CaPd2As2, (100)-oriented film, ca. 9 Å thick, in the ordered crystal's own setting, outermost As sites occupied by Sb
functional: WC
DOS within ~0.2 eV of EF: 0.503 states/eV per atom

divanadium hydride in I4_1/amd, #141, v_H⁰, supercell of 24 atoms
functional: r2SCAN
DOS within ~0.4 eV of EF: 0.734 states/eV per atom

titanium dioxide in Pnma, #62, F_O (3-fold site), x_F = 12.5%
functional: PBEsol
remark: doubtful: the moment doesn't fit the electron count, so bands are partly filled on this k-mesh
net spin magnetic moment per cell: 0.750 μ_B
largest local spin magnetic moment μ_spin: 0.216 μ_B

zinc germanium nitride in R3m, #160, V_Ge⁰, -0.8% biaxial epitaxial strain on (0001) (ordered-phase indexing), 28-atom simulation cell
functional: revPBE+D3(BJ)
remark: doubtful: the moment doesn't fit the electron count, so bands are partly filled on this k-mesh
net spin magnetic moment per cell: 1.787 μ_B
largest local spin magnetic moment μ_spin: 1.080 μ_B

stannite copper cadmium germanium selenide (100) surface in I-42m, #121, t_film = 11.5 Å
functional: PBE
remark: doubtful: it includes the strain energy of another functional's geometry
E_surf: 0.67 J m-2

Cd2SeTe in P3m1, (11-20) surface, 8.8 Å film
functional: LDA
valence band maximum below the vacuum level: 5.73 eV

BeCdSn2P4 (100) surface in I-4, #82, t_film = 11.3 Å
functional: r2SCAN
electron affinity χ: 3.96 eV

zirconium trialuminide in C2/m, #12
functional: PBEsol
DOS within ~0.4 eV of EF: 0.263 states/eV per atom

TaNbS3Se in P3m1, #156
functional: PBE+D3(BJ)
cell parameter a: 3.333 angstrom
length of lattice vector c: 12.13 angstrom

ZrSnSe4 in P2/m, #10, 2D slab, 1-layer
functional: PBE+D3(BJ)
mean NN distance: 2.703 angstrom
distance between the outermost atomic planes: 3.230 angstrom
cell parameter a: 3.728 angstrom
unit-cell parameter b: 6.716 angstrom

bismuth triiodide, 2D slab
functional: PBE
average in-plane Young's modulus Y2D: 9.22 N/m

CrWMo2As4I4, 2D slab
functional: optB88-vdW
magnetic moment: 0.06 μB per atom

hafnium disulfide, 2D slab
functional: PBEsol
average in-plane Young's modulus Y2D: 81.64 N/m

2H-WS2 in P63/mmc, sheet, 1 layer
functional: LDA
valence band maximum below the vacuum level: 5.94 eV
lab value: WS2 (R3m): ionisation energy 5.74 eV (film, 1 layer)

α-cristobalite SiO2 in P41212, (001) surface, 8.8 Å film
functional: PBEsol
valence band maximum below the vacuum level: 8.12 eV
lab value: SiO2 (amorphous): ionisation energy 9.4 eV

BiSb5Te9 in P1, #1, V_Sb⁰ (site 5 of 5), 30-atom cell, μi = μi(pure element)
functional: PBE+D3(BJ)
ΔEf: 1.72 eV

CoCu (11-20) surface in P-6m2, #187, t_film = 6.2 Å
functional: PBE
E_surf: 1.94 J m-2

GdN, (001) film, about 10 Å thick
functional: PBE
cell parameter a: 3.525 angstrom
mean NN distance: 2.364 angstrom
distance between the outermost atomic planes: 7.359 angstrom

ordered Ge0.25Si0.75O2 in P2/m, #10
functional: HSE06@PBE
calculated largest energy gap near the Fermi level: 5.527 eV
calculated HOMO-LUMO gap: 5.527 eV

HfZrTi2Si8 in Cm, #8, Sb_Si (site 5 of 6), 1 out of 16
functional: LDA
remark: doubtful: it includes the strain energy of another functional's geometry
ΔE_sub: 1.90 eV

RuIrGaAl (110) surface in P4mm, #99, t_film = 8.5 Å
functional: PBE
vacuum work function: 4.83 eV

HfSSe in P3m1
functional: LDA
remark: doubtful: it includes the strain energy of another functional's geometry
ΔHf: -1.53 eV/atom

gallium phosphide, (110)-oriented film, roughly 8 Å in thickness, outermost P sites occupied by Sb
functional: PBEsol
electron affinity χ: 3.99 eV

Sn3Se2S4 in P-1, sheet, 1 layer
functional: r2SCAN+D3(BJ)
mean NN distance: 2.595 angstrom
distance between the outermost atomic planes: 3.220 angstrom
cell parameter a: 6.425 angstrom
unit-cell parameter b: 11.13 angstrom

copper indium sulfide (11-20) surface in P3m1, #156, t_film = 7.9 Å
functional: PBE
valence band maximum below the vacuum level: 4.92 eV
lab value: CuInS2 (I-42d): ionisation energy 5.05 eV

Ge5SiN8 in F-43m, neutral Ge vacancy (4-fold site), 28-atom cell, from the pure elements
functional: r2SCAN
remark: doubtful: it includes the strain energy of another functional's geometry
ΔEf: 8.47 eV

AlB2P3 in Cmc2_1, #36
functional: PBE
ω_max(Γ) of the simulation cell: 740.3 cm⁻¹
energy relative to the composition-weighted average of BP and AlP in their P63mc forms: 144.5 meV per atom

GaAlAsSb in R3m, #160, Pb_Al, 1 out of 7
functional: PET-OMAD-S (machine-learned potential)
ΔE_sub: 1.27 eV

Si4C3Ge in Cm, (010) surface, 4.8 Å film
functional: PBEsol
E_surf: 1.51 J m-2

InSe in Pnnm, (010) surface, 11.1 Å film
functional: PBEsol
mean NN distance: 2.709 angstrom
distance between the top and bottom atomic planes of the slab: 8.305 angstrom
minimum atomic pair distance r_min: 2.652 angstrom

CoNiSnSi in P4mm
functional: PBEsol
remark: doubtful
DOS within ~0.2 eV of EF: 0.540 states/eV per atom

MgZnSiGeO6 in R3
functional: r2SCAN
ΔHf: -2.36 eV/atom